Computed values

BaFe2Se3 (Pnma); RPBE; Fe spin moment 2.99 μ_B [experiment: ordered moment 2.8 μB (orthorhombic Pnma, powder, for Fe, neutron scattering)]
terbium orthoferrite (TbFeO3) (Pnma); r2SCAN+rVV10 (remark: 4f moments left out); Fe spin moment 3.79 μ_B [experiment: ordered moment 4.8 μB (for Fe, 97 K)]
iron(II) aluminate spinel; hybrid DFT (HSE06); Fe spin moment 3.31 μ_B
calcite-type ferrous carbonate; optB86b-vdW; Fe spin moment 3.35 μ_B [experiment: ordered moment 5 μB (calcite type, for Fe, neutron diffraction)]
Fe2MnSi (Fm-3m); rVV10; Fe spin moment 0.60 μ_B; Mn spin moment 2.36 μ_B [experiment: ordered moment 2.3 μB (L2_1 full Heusler, for Mn, neutron diffraction)]
theta-Fe4Al13 (C2/m); optB88-vdW; Fe spin moment 0.00 μ_B
diiron phosphide (Fe2P) (P-62m); r2SCAN+D4; Fe spin moment 2.44 μ_B [experiment: ordered moment 2.2 μB (for Fe, the largest, at the site with five P neighbours, by neutron diffraction)]
erbium orthoferrite (ErFeO3) (Pnma); r2SCANh (remark: 4f moments left out); Fe spin moment 3.92 μ_B [experiment: ordered moment 4.6 μB (orthorhombic perovskite, for Fe, neutron diffraction)]
marcasite-type FeSe2 (Pnnm); revTPSS; Fe spin moment 0.00 μ_B
Fe2CoGa (F-43m); AM05; Fe spin moment 2.54 μ_B; Co spin moment 1.04 μ_B
BaFeF4 (Cmc2_1); HSEsol; Fe spin moment 3.40 μ_B [experiment: ordered moment 4.1 μB (for Fe, 4.2 K)]
marcasite FeTe2 (Pnnm); hybrid DFT (HSE06); Fe spin moment 0.00 μ_B
orthorhombic iron disilicide; r2SCANh; Fe spin moment 0.00 μ_B
FeV2O4 (Fd-3m); hybrid DFT (HSE06); Fe spin moment 3.37 μ_B; V spin moment 1.56 μ_B [experiment: ordered moment 0.85 μB (spinel, for V)]
beta-iron(II) selenide (P4/nmm); r2SCAN+D4; Fe spin moment 3.05 μ_B
tetragonal diiron boride; DFT (LDA); Fe spin moment 1.25 μ_B [experiment: ordered moment 1.9 μB (tetragonal CuAl2-type, for Fe)]
BaFe12O19 (P63/mmc); rVV10; Fe spin moment 3.16 μ_B; O spin moment 0.10 μ_B [experiment: ordered moment 4.27 μB (single crystal, for Fe, 4 K, single-crystal neutron diffraction)]
bcc Fe (Im-3m); PBE0; Fe spin moment 3.10 μ_B [experiment: ordered moment 2.18 μB (for Fe, spin moment, 3d plus 4s, neutron diffraction)]
Fe2BP3O12 (P6_3/m); vdW-DF2; Fe spin moment 3.76 μ_B
ferrous metasilicate orthopyroxene; PBE+U; Fe spin moment 3.47 μ_B
szomolnokite (FeSO4·H2O); AM05; Fe spin moment 3.33 μ_B
L12 FeNi3; vdW-DF2; Fe spin moment 2.92 μ_B; Ni spin moment 0.68 μ_B [experiment: ordered moment 3 μB (for Fe, ordered alloy, approximate value, neutron scattering), ordered moment 0.65 μB (for Ni, neutron diffraction)]
PrFe4P12 (Im-3); rVV10 (remark: 4f moments left out); Fe spin moment 0.00 μ_B
L12 FePt3 (Pm-3m); BLYP; Fe spin moment 3.31 μ_B; Pt spin moment 0.00 μ_B [experiment: ordered moment 3.3 μB (for Fe, in the phase with alternating ferromagnetic (110) sheets, on a bulk sample)]